Computed values

orthorhombic Cu2MgSiSe3S (space group No. 31) / HSE06 / calculated band gap: 2.4 eV
tetragonal Ba8HfSn7O24 (barium hafnium tin oxide) (space group No. 139) / r2SCAN / calculated band gap: 2.3 eV
monoclinic IrSb2 (iridium antimonide) (space group No. 14) / HSE06 / calculated band gap: 0.8 eV [lab value: band gap 0.98 eV (polycrystal, from high-temperature transport measurements)]
tetragonal Cu4TiTe4 (copper titanium telluride) (space group No. 121) / HSE06 / calculated band gap: 1.6 eV
monoclinic NpTi2O6 (neptunium titanium oxide) (space group No. 12) / HSE06 / calculated band gap: 3.4 eV
monoclinic Pr3Si2S8Cl (space group No. 15) / HSE06 (remark: 4f levels left out) / calculated band gap: 3.8 eV
tetragonal Ag2CuAsS4 (space group No. 82) / HSE06 / calculated band gap: 1.4 eV
InSb2Se (space group P-1) / DD-RSH-CAM with spin-orbit coupling / calculated band gap: 0.9 eV
orthorhombic LuPdGa intermetallic (space group No. 62) / r2SCAN / calculated band gap: 0.0 eV
cubic PdP4F12 (space group No. 217) / G0W0 with spin-orbit coupling / calculated band gap: 7.7 eV
orthorhombic Ag3AsS4 (space group No. 31) / r2SCANh / calculated band gap: 1.6 eV
monoclinic SiAs (space group No. 12) / r2SCAN / calculated band gap: 1.5 eV [lab value: band gap 1.45 eV (powder, diffuse reflectance)]